DFT results

Within rigid-ion Morse (force field), layered perovskite O4Sr2Ti (at 10 GPa) is found to have a volume of 12.9 Å³ per atom. Experimentally, O4Sr2Ti (I4/mmm) at ambient pressure has a volume of 13.58 Å³/atom (diffraction). O2PdSr (space group P4/mmm, No. 123) (-1% biaxial strain in the (100) plane) was studied in AM05, where its calculated band gap equals 0.00 eV. Within rigid-ion Morse (force field), Mn2SiO4 (space group Fd-3m) (remark: not the ground state; without LO-TO splitting) is found to have a highest zone-center phonon frequency of 858 cm⁻¹. AlIn3N6Y2 (space group Cm, No. 8) was studied in vdW-DF-cx (remark: doubtful: it includes the strain energy of another functional's geometry), where its formation energy equals -0.73 eV per atom. Within DFT (r2SCAN), cubic BiLi3 (-0.75% uniaxial strain along [111]) (remark: without LO-TO splitting) is found to have a highest zone-center phonon frequency of 323 cm⁻¹. Within DFT-PBEsol, C2SiSn (space group R3m, No. 160) (+0.8% biaxial strain in the (0001) plane) (remark: without LO-TO splitting) is found to have a highest zone-center phonon frequency of 800 cm⁻¹. Within PBEsol+D3(BJ), AsGa3NP (space group Imm2, No. 44) is found to have a formation energy of -0.27 eV per atom. Within DFT-PBEsol, Ti2Rh (space group I4/mcm) (on the lattice of Zr2Rh) is found to have a calculated band gap of 0.00 eV. Experiment gives unstrained Ti2Rh (phase not stated) a band gap of 0 eV (a metal, no gap).